Simulation summary

[hybrid DFT (HSE06)] Cd2SnSiP4 (#82), -1.2% (110) biaxial strain: theoretical smallest direct gap = 2.047 eV
[DFT (r2SCAN)] thortveitite-type Sc2Ge2O7, +1.5% (100) biaxial strain: total energy per atom referenced to zero strain = 3.532 meV per atom, avg. in-plane stress (+ = tension) = 3.017 GPa
[PET-OMat-S (machine-learned potential)] ZrPtCoAl (#216) (remark: not the ground state): G_H = 42.07 GPa, isotropic Young's modulus in the Voigt–Reuss–Hill (VRH) scheme = 115.7 GPa, elastic stiffness c11 = 188.7 GPa, elastic stiffness c12 = 137.0 GPa, elastic stiffness c44 = 58.31 GPa, Voigt-Reuss-Hill Poisson ratio ν_VRH = 0.375
[PET-OMat-S+D3(BJ) (machine-learned potential)] RbK5P2 (P3m1): compression modulus = 15 GPa
[hybrid DFT (HSE06)] NbTi2AlB (#123): ΔE_f = -0.40 eV per atom
[DFT (r2SCAN)] CdS (#136): unit cell dimension a = 7.129 Å, lattice constant c = 4.197 Å, density ρ = 4.500 g/cm3, mean NN distance = 2.516 Å, shortest S–X distance (X in the first shell) = 2.516 Å, maximum first-shell bond length around sulfur = 2.584 Å; vs experiment: CdS (greenockite, P63mc): density 4.9 g/cm³ (298 K)
[DFT (r2SCAN)] Cd2Al2Se5 (#164) (remark: doubtful: it includes the strain energy of another functional's geometry): ΔE_f = -0.83 eV per atom
[DFT-PBEsol] NbNi (#129): ΔE_f = -0.16 eV per atom; vs experiment: Nb6.5Ni6.5 (alloy, R-3m): formation enthalpy -293.8 kJ/mol (calorimetry)